Benchmark for ZrMn6Ge6 (P6/mmm)

Lattice constant c. Calculations give 8.136 Å with DFT-PBE and 8.01 Å with DFT-PBEsol. Measurements give 8.104 Å (diffraction) and 8.126 Å (powder, X-ray diffraction).

Lattice constant a. Calculations give 5.047 Å with DFT-PBEsol and 5.122 Å with DFT-PBE. Measurements give 5.155 Å (powder, X-ray diffraction).

Volume. Calculations give 14.14 Å³/atom with DFT-r2SCAN, 13.59 Å³/atom with DFT-PBEsol, 14.2 Å³/atom with PET-OMat-S (machine-learned potential) and 14.22 Å³/atom with DFT-PBE. Experiment gives 14.27 Å³/atom (diffraction).